Simulation summary

compound; symmetry; system; functional; remark; result; experiment
BaSe3 (barium triselenide); Aea2, #41; -; r2SCAN+D3(BJ); -; direction-averaged hole mass m_h (harmonic mean) 0.675 m_e; -
GdAsO4 (gadolinium orthoarsenate); I4_1/amd, #141; -; DFT-PBEsol; -; heat of formation -2.42 eV/atom; -
InAl4PAs4; R3m, #160; uniaxial strain ε = +0.75% along [0001]; DFT-PBEsol; doubtful; "mean electronic dielectric constant ε_∞ 10.06; zero-frequency electronic refractive index (directional average) 3.172"; -
Cd2InN; R-3m, #166; -; DFT-PBEsol; -; ρ(300 K) 40.0 μΩ·cm; -
Bi4As2Se3; P-3m1, #164; -; DFT (LDA); -; theoretical energy gap 0.32 eV; -
SrYAl4; I-4m2; -; DFT (r2SCAN); -; electronic density of states near the Fermi level (within about 0.2 eV) 0.619 states/eV per atom; -
CsClF6; R-3; -; DFT (r2SCAN); doubtful; effective mass of electrons 3.20 m_e; -
Mg6In2O; P4/mmm, #123; -; MACE-MPA-0 (machine-learned potential); -; "arithmetic mean of the Voigt and Reuss shear moduli 19.82 GPa; aggregate Young's modulus Y (VRH) 51.91 GPa; elastic stiffness c11 64.11 GPa; elastic stiffness c12 34.48 GPa; elastic stiffness c13 37.72 GPa; elastic stiffness c33 60.22 GPa"; -
TaW3; Cmcm; -; optB88-vdW; -; electronic density of states near the Fermi level (within about 0.2 eV) 0.382 states/eV per atom; -
Ca2MgN2; C2/m, #12; +0.5% isotropic strain within the (001) plane; DFT-PBEsol; -; average volume per atom 17.1 Å^3/atom; -
CuIrSiS4; Imma, #74; -; DFT (r2SCAN); doubtful; direction-averaged hole mass m_h (harmonic mean) 0.596 m_e; -
Ga3AlAs4; R3m, #160; keeping the Ga3AlP4 lattice; DFT-PBEsol; -; theoretical smallest valence-to-conduction band gap at the same k-point 1.352 eV; Ga0.75Al0.25As (alloy, F-43m): band gap = 1.81 eV (film, 300 K, direct, reflectivity)
Ti3Hf; P6_3/mmc, #194; -; optB88-vdW; -; electronic density of states near the Fermi level (within about 0.4 eV) 1.290 states/eV per atom; -
ScAuAg; I4mm, #107; uniaxial strain ε = +2% along [110]; HSE12s; -; "electronic density of states near the Fermi level (within about 0.2 eV) 0.297 states/eV per atom; average Fermi velocity 6.634 10⁵ m/s; energy relative to the unstrained structure 4.368 meV atom⁻¹; uniaxial stress (tension positive) 3.634 GPa"; -
FrCdCl3; P6_3/mmc, #194; -; hybrid DFT (HSE06); -; theoretical smallest valence-to-conduction band gap at the same k-point 5.033 eV; -
TaSi2C3; Imm2, #44; -; hybrid DFT (HSE06); -; theoretical energy gap 0.00 eV; -
Ga4PAsSb2; Pmm2; -0.75% uniaxial strain along [010]; DFT-PBEsol; without LO-TO splitting; highest Γ-point phonon frequency 323 1/cm; -
Ti2NbGa; Fm-3m; -; hybrid DFT (HSE06); -; "electronic density of states near the Fermi level (within about 0.2 eV) 0.621 states/eV per atom; average Fermi velocity 4.927 10⁵ m/s"; -
CsRbMg2P2; P4mm; -; DFT-PBEsol; -; bulk modulus B 24 GPa; -
YLiSe2; P-3m1, #164; -; PET-OMat-S+D3(BJ) (machine-learned potential); -; heat of formation -1.73 eV/atom; -
ZrRuCoGa; F-43m; -; HISS; -; lowest Γ-point phonon frequency excluding acoustic modes (imaginary reported as negative) 199.9 1/cm; -
TiSi3C4; R3m; -; PET-OMAD-S (machine-learned potential); -; "arithmetic mean of the Voigt and Reuss shear moduli 95.15 GPa; aggregate Young's modulus Y (VRH) 245.5 GPa; elastic stiffness c11 387.4 GPa; elastic stiffness c12 106.9 GPa; elastic stiffness c13 83.66 GPa; elastic stiffness c33 429.7 GPa"; -
CdCN2; R-3m; +3.6% shear strain between [11-20] and [1-100]; DFT-PBEsol; -; static dielectric constant 11.8; -
ScO (scandium monoxide); P6_3/mmc, #194; -; DFT-PBEsol; -; theoretical energy gap 0.00 eV; -
Hg4OTe3; P3m1; -; DFT-PBEsol; -; lowest Γ-point phonon frequency excluding acoustic modes (imaginary reported as negative) -127.0 1/cm; -
TeSeO6; R-3; -; DFT (r2SCAN); -; heat of formation -0.55 eV/atom; -
Zr2NbSi2; P4/mbm, #127; -; mBEEF; -; average volume per atom 17.5 Å^3/atom; -
PdSi (palladium monosilicide); P4/nmm, #129; -; OFR2; -; average volume per atom 14.1 Å^3/atom; PdSi (Pnma): volume = 14.51 Å³/atom (diffraction)
cesium silver bismuth chloride double perovskite; -; -2.4% biaxial (001) strain at constant perpendicular cell length; MACE-MPA-0 (machine-learned potential); -; "energy relative to the unstrained structure 6.871 meV atom⁻¹; mean in-plane stress σ_∥ (positive = tensile) -1.497 GPa"; -
LiAgSe; Cmme, #67; -; DFT-PBEsol; -; static dielectric constant 8.9; -
BaCdGaGe2; I-4m2; -; DFT-PBEsol; -; lowest Γ-point phonon frequency excluding acoustic modes (imaginary reported as negative) 42.16 1/cm; -
Rb4AuI2Cl; P2/m; -; DFT-PBEsol; -; "arithmetic mean of the Voigt and Reuss shear moduli 5.85 GPa; aggregate Young's modulus Y (VRH) 15.09 GPa; VRH Poisson's ratio 0.290; polycrystalline longitudinal sound velocity 2.221 km/s; polycrystalline shear wave velocity 1.208 km/s; elastic Debye temperature θ_D 114.6 K"; -